Calculated properties

formula; symmetry; system; functional; volume per atom [Å³/atom]; measured
In2GeF4; I4/mmm; -; rev-vdW-DF2; 17.5; -
CaB2S4; I4/m; -; PBEsol; 17.9; -
Na2LiCa6N3Se3; C2/m; -; PET-MAD-S 1.6+D3(BJ) (machine-learned potential); 19.3; -
CrFeH; Pmma, #51; -; optB88-vdW; 7.9; -
C4H10N4O2; P-1; at 1 GPa; rVV10; 7.8; C4H10N4O2 (P-1) at ambient pressure: volume = 8.77 Å³/atom (295 K, diffraction)
In₄Sn₄Bi₃Sb; P4̄3m, #215; -; PBEsol; 32.3; -
HfTa₄C₃N; Cm, #8; -0.5% uniaxial deformation along [100]; PET-OMAD-S (machine-learned potential); 12.0; -
La₄SnSiGe₄; P4/m, #83; -; r2SCAN; 25.5; -
SnHgZnTe3; I4mm; at 1 GPa; r2SCAN; 27.5; -
Sr₂TeI₂; R3̄m, #166; -; MACE-MPA-0+D3(BJ) (machine-learned potential); 40.7; -
YLu₂Sc₃Pd₆; Immm, #71; -; PBEsol; 18.7; -
Na2CuSbS4; I-42m; -; r2SCAN; 24.3; -
spinel nickel orthogermanate; -; +1.5% uniaxial deformation along [110]; rigid-ion Morse (force field); 10.2; -
Sn2BiScSe2S3; Cm; -; PBEsol; 25.5; -
NbVTi₂O₈; C222, #21; -; PBEsol; 11.6; -
TiAl₂; Pmmn, #59; +0.75% biaxial strain parallel to (001); r2SCAN; 16.5; unstrained TiAl2 (Cmmm): volume = 16.09 Å³/atom (diffraction)
Zn₂SnSiSb₄; I4̄, #82; -; PET-OMAD-S (machine-learned potential); 29.0; -
Re₂Se₃Te; P3m1, #156; -; rev-vdW-DF2; 21.4; -
NaAgIn₂Se₄; C2, #5; -; PBEsol; 28.7; -
LiBGeS4; C2; -; PBEsol; 20.4; -
C₆FI₂N₃O₆; C2, #5; -; rVV10; 15.9; -
Ag8Cu; C2/m; +4.5% biaxial strain in the (100) plane; PBEsol; 16.9; -
Hf₃VMoC₅; Cm, #8; -; PET-OMat-S (machine-learned potential); 11.4; -
WCl₆ (tungsten(VI) chloride); R3̄, #148; pressure: 6 GPa; PET-OMat-S+D3(BJ) (machine-learned potential); 20.5; WCl6 (R-3) at ambient pressure: volume = 25.50 Å³/atom (diffraction)